Computed values

* BeZnS2 in Cm: GW (G₀W₀@r2SCAN) theoretical energy band gap 4.18 eV
* YAlSi in I4_1md, (110) surface, 4.3-Å-thick slab: LDA (remark: doubtful: so small a gap may close between the k-points) theoretical energy band gap 0.02 eV
* RhCo2Ni in P4mm, (110) surface, 7.2-Å-thick slab: HSE06 theoretical energy band gap 0.00 eV
* CoSe2 in C2/m, (100) surface, 8.8-Å-thick slab: HSE03 theoretical energy band gap 0.00 eV [measured: bulk CoSe2 (Pa-3): band gap = 0 eV (a metal, no gap)]
* LiCaAs in Pnma, (001) surface, 3.9-Å-thick slab: LDA theoretical energy band gap 0.98 eV
* Cu2SnBr6 in R-3, two-dimensional (2D) nanosheet, number of layers: 3: HISS theoretical energy band gap 2.17 eV
* InAlO3 in R3c: GW (G₀W₀@r2SCAN) theoretical energy band gap 4.47 eV
* In2AlAs3 in C222_1, (110) surface, 16.9-Å-thick slab: HSE06 theoretical energy band gap 1.42 eV
* CsHgInCl6 in P312: HISS theoretical energy band gap 4.78 eV
* LaIn3Bi2 in C2/c, (001) surface, 9.2-Å-thick slab: r2SCAN+SOC theoretical energy band gap 0.00 eV
* Ba4HfZrO8 in Cmmm: ωB97X (remark: doubtful: the k-points may have missed a band edge, or a crossing of bands) theoretical energy band gap 9.88 eV
* Co2PtNiAl2 in P4mm, (110) surface, 5.9 Å film: PBEsol+DMFT theoretical energy band gap 0.00 eV
* TaTe4 in P4/mcc: PBEsol0 theoretical energy band gap 0.00 eV [measured: band gap = 0 eV (metallic, no gap)]
* FrRb4H5 in Immm, (100) surface, 4.2-Å-thick slab: HISS theoretical energy band gap 3.35 eV
* half-Heusler NaCdAs, (110) surface, 18.4-Å-thick slab: HSE06 theoretical energy band gap 0.56 eV
* HfAl3 in Fmmm: HSE06 theoretical energy band gap 0.00 eV [measured: HfAl3 (I4/mmm): band gap = 0 eV (metallic, no gap)]
* TaNb2W3 in P4/mmm: r2SCAN+SOC theoretical energy band gap 0.00 eV
* WSi2C3 in Imm2, (010) surface, 19.1-Å-thick slab: HSE06 theoretical energy band gap 0.00 eV
* Zr2B in R3m, (11-20) surface, 7.9-Å-thick slab: HSE06 theoretical energy band gap 0.00 eV
* NaN3 in R-3m, (10-10) surface, 8.4-Å-thick slab: HSE12s theoretical energy band gap 2.92 eV
* brannerite-type UTi2O6, (010) surface, 7.5-Å-thick slab: r²SCAN theoretical energy band gap 0.32 eV
* Ti4CO in I4_1md, (110) surface, 7.4-Å-thick slab: r2SCAN+D3(BJ) theoretical energy band gap 0.00 eV
* Zr2ZnIn, (100) slab, thickness ≈ 11 Å, indexed as {110} in the underlying tetragonal cell: HSE03 theoretical energy band gap 0.00 eV
* V4GaGeC2 in P-6m2: HSE06 theoretical energy band gap 0.00 eV
* ordered Hf0.75Ti0.25P, (11-20) slab, ~7 Å thick: HSEsol theoretical energy band gap 0.00 eV
* NiTa2S6 in C2/m, two-dimensional (2D) nanosheet, number of layers: 2: PBEsol+DMFT theoretical energy band gap 0.00 eV
* W4Mn in I4/m, (100) surface, 10.3 Å film: PBEsol (remark: doubtful) theoretical energy band gap 0.00 eV
* SrAgZn2In in Imm2, (100) surface, 8.7-Å-thick slab: optPBE-vdW theoretical energy band gap 0.00 eV
* AgIn2SbTe2 in Cmc2_1, (010) surface, 11.8-Å-thick slab: r²SCAN theoretical energy band gap 0.98 eV
* ZrPdSn in P6_3/mmc: HSE06 theoretical energy band gap 0.00 eV
* RhAsP in P2_1/c, (001) surface, 5.5-Å-thick slab: HSE06 theoretical energy band gap 0.00 eV
* GaSeF in Pnnm: GW (G₀W₀@r2SCAN) theoretical energy band gap 4.50 eV